C20H38N2O8 (P-1, no. 2) | r²SCAN+rVV10 | computed band gap: 5.19 eV
RbNdTe2 (R-3m) | GW (G₀W₀@r²SCAN) (remark: 4f levels left out) | computed band gap: 2.61 eV
FeGa2VO6 (C2/c, no. 15) | r²SCAN+U | computed band gap: 0.57 eV
Ba2CeAlS5 (Cmc21, no. 36) | hybrid DFT (HSE06) | computed band gap: 2.64 eV
Sr4N2ClF (R-3m, no. 166) | hybrid DFT (HSE06) | computed band gap: 2.73 eV
Cs2Ni3S4 (P63/mmc, no. 194) | hybrid DFT (HSE06) | computed band gap: 2.38 eV
Na2PbBiBr8 (P2/m, no. 10) | r²SCAN+rVV10 | computed band gap: 0.00 eV
CdAl2Se4 (Fd-3m) | hybrid DFT (HSE06) | computed band gap: 2.39 eV [measured: CdAl2Se4 (I-4): band gap 3.08 eV (13 K, optical energy gap)]
NaMgAs (P4/nmm, no. 129) | hybrid DFT (HSE06) | computed band gap: 1.78 eV
CsRbGeO2Se (C2/m) | hybrid DFT (HSE06) | computed band gap: 3.83 eV
K3Zn2PdF9 (P-3m1, no. 164) | hybrid DFT (HSE06) | computed band gap: 3.70 eV
Y6AgGe2S14 (P1) | hybrid DFT (HSE06) | computed band gap: 0.80 eV
zirconium diselenide (P63mc, no. 186) | hybrid DFT (HSE06) | computed band gap: 1.10 eV [measured: ZrSe2 (1T, P-3m1): band gap 1.2 eV]
Ba3Pd2Ag4 (C2/m, no. 12) | DFT (r2SCAN) | computed band gap: 0.00 eV
Cu2PdSnS4 (I-42m) | hybrid DFT (HSE06) | computed band gap: 0.00 eV
HfTaAu (P4/nmm) | DFT (r2SCAN) | computed band gap: 0.00 eV
SiH3Te (P-1, no. 2) | hybrid DFT (HSE06) | computed band gap: 0.53 eV
Ba2MgIn2P4 (C2/m, no. 12) | hybrid DFT (HSE06) | computed band gap: 1.07 eV
Sc3Ag3Sb4 (I-43d, no. 220) | hybrid DFT (HSE06) | computed band gap: 0.76 eV
FeSi4As4 (P1, no. 1) | DFT (r2SCAN) | computed band gap: 1.19 eV
CaFeSi4O10 (P4/ncc, no. 130) | hybrid DFT (HSE06) | computed band gap: 4.32 eV
YAP (yttrium orthoaluminate) | hybrid DFT (HSE06) | computed band gap: 7.36 eV
Cu2MgS2 (P-3m1, no. 164) | hybrid DFT (HSE06) | computed band gap: 2.14 eV
CsCrSnCl6 (P312, no. 149) | hybrid DFT (HSE06) | computed band gap: 2.76 eV